crystal; space group; system; method; remark; result; measured
Se; R-3; -; LDA (VWN); doubtful: it includes the strain energy of another functional's geometry; energy relative to the C2/c structure -89.57 meV/atom; -
Y2Co2RhSn; C2/m; -; PBEsol; -; "density 8.292 g/cm³; mean distance to the nearest neighbour 2.700 Å; lattice constant a 8.627 Å; lattice constant b 5.330 Å; lattice constant c 5.325 Å; β of the conventional cell 122.2 °"; -
NaAg2GaCl6; R3; -; evGW0@r2SCAN; -; computed band gap 4.67 eV; -
MoNbW2; Fm-3m; -; HSE12s+SOC; -; "density of states within about 0.2 eV of the Fermi level 0.340 states/eV per atom; mean Fermi velocity 7.996 10⁵ m/s"; -
O8Se3Te; Ama2; uniaxially strained by -3% along [010], zero transverse strain; r2SCAN+D3(BJ); -; "energy relative to the unstrained cell 1.782 meV/atom; uniaxial stress, positive in tension -1.336 GPa"; -
B19 MoPt; -; -; PBEsol; -; bulk modulus 307 GPa; -
ordered Ga2Te1.5S0.5Se; Cm; -; PET-OMat-S (machine-learned potential); -; elastic Debye temperature 165.5 K; -
Ge2Si; I4/mcm; -; r2SCAN; -; "density 5.425 g/cm³; mean distance to the nearest neighbour 2.637 Å; lattice constant a 6.275 Å; lattice constant c 5.390 Å; mean distance from the Ge site to its 15 nearest neighbours 3.118 Å"; -
K2O2Zn; I4/mmm; -; HSE06; -; computed smallest direct gap 3.464 eV; -
MoPt5; P2/m; -; r2SCAN; -; volume 15.3 Å³/atom; -
NbWTiO9; P3m1; on the lattice of NbWIrO9; PBEsol; -; net moment 0.04 μB/atom; -
PdRu3Y4; P4/mmm; -; rMS-RPBEl; -; computed band gap 0.00 eV; -
CdPb6STe6; R3m; -; GFN1-xTB (tight binding); -; "shear modulus (Hill average) 26.81 GPa; Young's modulus (Hill average) 71.12 GPa; elastic constant C11 116.6 GPa; elastic constant C12 41.52 GPa; elastic constant C13 58.36 GPa; elastic constant C33 73.70 GPa"; -
CaF2; Fm-3m; -; PBEsol; without LO-TO splitting; top optical phonon 319 cm-1; highest zone-centre phonon = 323 cm⁻¹ (fluorite, single crystal, 300 K, Raman spectroscopy)
HfS6Zr2; P-31m; -; PET-OMat-S+D3(BJ) (machine-learned potential); -; energy of formation -1.68 eV/atom; -
AgAlSnTe4; I-4; -; MACE-MPA-0+D3(BJ) (machine-learned potential); -; "elastic constant C44 20.20 GPa; Poisson's ratio (Hill average) 0.313; longitudinal speed of sound in a polycrystal 2.951 km/s; transverse speed of sound in a polycrystal 1.540 km/s; elastic Debye temperature 160.8 K"; -
Hf2N2S; P-3m1; at p = 6 GPa; r2SCAN; -; computed smallest direct gap 2.340 eV; -
Co7Cu; Fm-3m; -; r2SCAN; -; net moment 1.62 μB/atom; -
Ga2Ni2Sn; P-3m1; -; PET-OMat-S (machine-learned potential); without LO-TO splitting; top optical phonon 259 cm-1; -
Ag10CoNi; I4/mmm; -; PBEsol; -; "density of states within about 0.4 eV of the Fermi level 0.613 states/eV per atom; spin polarisation near the Fermi level -49.98 %; shear modulus (Hill average) 39.42 GPa; Young's modulus (Hill average) 107.3 GPa; elastic constant C11 162.6 GPa; elastic constant C12 106.3 GPa"; -
ordered Ta0.5Nb0.5WMo4; P-1; biaxially strained by -1.2% in the (100) plane; r2SCAN; -; volume 15.8 Å³/atom; -
CsCl-type CoSi; -; -2.25% (001) biaxial strain, out-of-plane dimension fixed; HSE06; -; net moment 0.48 μB/atom; -
CGeSi4; Cm; -; r2SCAN+SOC; -; density of states within about 0.2 eV of the Fermi level 0.048 states/eV per atom; -
CdSe3Te3Zn5; P3m1; -; PET-OMAD-S (machine-learned potential); -; energy of formation -0.48 eV/atom; -
AuLuO2; P6_3/mmc; -; N12; without LO-TO splitting; top optical phonon 684 cm-1; -
Br2Pb2Te; R-3m; -; r2SCAN+rVV10; without LO-TO splitting; top optical phonon 133 cm-1; -
B3As2Sb; Imm2; -; r2SCAN; -; volume 15.1 Å³/atom; -
F6NiSr; R-3m; at p = 16 GPa; PBEsol; -; volume 10.3 Å³/atom; F6NiSr (R-3m) at ambient pressure: volume = 12.02 Å³/atom (diffraction)
Ba3SnTe4; Pm-3m; -; r2SCAN; -; hole mass (harmonic mean over directions) 0.160 m_e; -
Cu2SbSn; P-6m2; -; r2SCAN; -; "lattice constant a 4.169 Å; lattice constant c 5.048 Å; density 8.033 g/cm³; mean distance to the nearest neighbour 2.618 Å; mean distance from Cu to its 8 nearest neighbours 2.669 Å"; -
Bi2CaMn2; P-3m1; -; PBEsol; not the ground state; volume 26.5 Å³/atom; -
ordered Zn0.4Cd0.6S0.2Se0.8; Imm2; biaxially strained by +1.5% in the (001) plane; SCAN; -; computed smallest direct gap 1.170 eV; -